Simulation summary

Crystal & Symmetry & Case & Method & Remark & Result & lab value \\
\hline
(11$\bar{2}$0)-oriented rhombohedral Al$_{2}$Ga$_{2}$P$_{3}$As surface & R3m, rhombohedral & 5.9 Å slab & LDA & - & calculated direct gap E$_{g}$,dir 0.457 eV & - \\
rock-salt BaSe & Fm-3m & - & PBEsol+D3 & - & polycrystalline shear modulus in the Voigt-Reuss-Hill approximation 23.01 GPa; Hill Young's modulus E$_{H}$ 58.18 GPa; elastic stiffness constant C$_{11}$ 101.0 GPa; elastic stiffness constant C$_{12}$ 11.20 GPa; elastic stiffness constant C$_{44}$ 14.18 GPa; Voigt-Reuss-Hill Poisson ratio ν$_{VRH}$ 0.264 & - \\
monoclinic W$_{3}$NbSe$_{2}$S$_{6}$ & Pm, monoclinic & - & r2SCAN+D3(BJ) & - & N(E) within ~0.4 eV of E$_{F}$ 0.341 states/eV per atom & - \\
(110)-oriented cubic Cu$_{2}$Co surface & Fm$\bar{3}$m, cubic & 7.8 Å slab & GGA-PBE & - & calculated bandgap 0.0 eV & - \\
(110)-oriented tetragonal SnZnSb$_{2}$ surface & I$\bar{4}$2d, tetragonal & 8.9 Å slab & PET-OMAD-S (machine-learned potential) & - & E$_{surf}$ 0.5 J/m2 & - \\
cubic AgFe$_{3}$ & Pm$\bar{3}$m, cubic & - & LDA & doubtful: it includes the strain energy of another functional's geometry & formation energy per atom 0.4 eV/atom & - \\
trigonal MoTaSe$_{3}$Te & P3m1, trigonal & - & r2SCAN+rVV10 & - & N(E) within ~0.4 eV of E$_{F}$ 0.386 states/eV per atom & - \\
monoclinic In$_{8}$Mg$_{4}$Sb$_{3}$As & Cm, monoclinic & - & GGA-PBEsol & - & average volume per atom 25 Å^3/atom & - \\
cubic SnZrBa$_{2}$O$_{6}$ & Fm$\bar{3}$m, cubic & - & GGA-PBEsol & - & bulk modulus B 159 GPa & - \\
CuInSe2 & Pmn21 & (100) surface, 6.2 Å film & HSE06 & - & ionization potential 5.7 eV & CuInSe2 (I-42d): ionisation energy 5.65 eV (single crystal, (011) face, photoelectron spectroscopy) \\
rhombohedral Sn$_{3}$Hf$_{3}$N$_{8}$ & R$\bar{3}$m, rhombohedral & neutral nitrogen-site vacancy (V$_\text{N}$) (next to 2 Hf and 2 Sn), calculated in a cell of 28 atoms & GGA-PBEsol & - & calculated largest energy gap near the Fermi level 0.348 eV; calculated energy separation between the highest filled and lowest empty states 0.000 eV & - \\
TiSnS3Se & P3m1 & neutral Se-on-S antisite (site 1 of 6), 36-atom cell & r2SCAN+D3(BJ)-ATM & - & calculated energy separation between the highest filled and lowest empty states 0.055 eV & - \\
Mg2SnGeO6 & R3 & neutral Mg vacancy (site 1 of 2), 40-atom cell & GGA-PBEsol & - & total spin moment per cell 2 μB; largest local spin magnetic moment μ$_{spin}$ 0.268 μB & - \\
tetragonal Li$_{4}$NH & I4$_{1}$/a, tetragonal & silicon incorporated on the nitrogen sublattice (Si$_\text{N}$), site fraction 1/10 & r2SCAN+D4 & - & total spin moment per cell 1 μB; largest local spin magnetic moment μ$_{spin}$ 0.232 μB & - \\
hexagonal ordered MgS$_{0.25}$Se$_{0.75}$ & P$\bar{6}$m2, hexagonal & - & HSE06@PBE & - & calculated direct gap E$_{g}$,dir 3.154 eV & - \\
orthorhombic SnCuNi$_{2}$ & Amm2, orthorhombic & germanium incorporated on the tin sublattice (Ge$_\text{Sn}$) (site 1 of 2), site fraction 1/8 & GGA-PBE & - & N(E) within ~0.4 eV of E$_{F}$ 0.607 states/eV per atom & - \\